Crystal & Space group & expt. & Method & Remark & E$_{f}$ [eV per atom] \\
\hline
Sc6In2N & Fm-3m & - & r2SCAN & - & -0.85 \\
cubic Fe$_{4}$SiTi$_{3}$ & No. 229 & - & RPA@PBEsol & doubtful: it includes the strain energy of another functional's geometry & -0.45 \\
trigonal FrLi$_{3}$S$_{2}$ & No. 164 & - & PBEsol & - & -0.98 \\
corundum-type O$_{3}$V$_{2}$ & - & formation enthalpy -1239 kJ/mol (298 K) & mBEEF & - & -2.66 \\
tetragonal BeNi$_{2}$Si & No. 123 & - & r2SCAN+rVV10 & - & -0.45 \\
CoCu6 & R-3 & - & PBEsol & - & 0.09 \\
tetragonal Cu$_{2}$Se$_{4}$Sr & No. 88 & - & r2SCAN & - & -0.69 \\
orthorhombic CoFe$_{5}$Pt$_{6}$ & No. 71 & - & PBEsol & - & -0.19 \\
rhombohedral OTl$_{2}$ & No. 166 & formation enthalpy -179 kJ/mol & r2SCAN+D3(BJ) & - & -0.70 \\
hexagonal Hf$_{4}$MgN$_{2}$Se & No. 187 & - & r2SCAN & - & -1.24 \\
ZrNbPd12Sb2 & I4/mmm & - & PET-OMat-S (machine-learned potential) & - & -0.47 \\
cubic AgCdCuY & No. 216 & - & PBEsol & - & -0.24 \\
monoclinic C$_{5}$H$_{4}$N$_{2}$S$_{2}$ & No. 11 & - & rVV10 & - & 0.01 \\
monoclinic AlCoGeSc$_{2}$ & No. 12 & - & HSE06 & - & -0.59 \\
tetragonal AlCdMg$_{6}$ & No. 123 & - & SevenNet-l3i5 (machine-learned potential) & - & -0.03 \\
NbRu2Ag & P4/mmm & - & PET-OMat-S (machine-learned potential) & - & 0.14 \\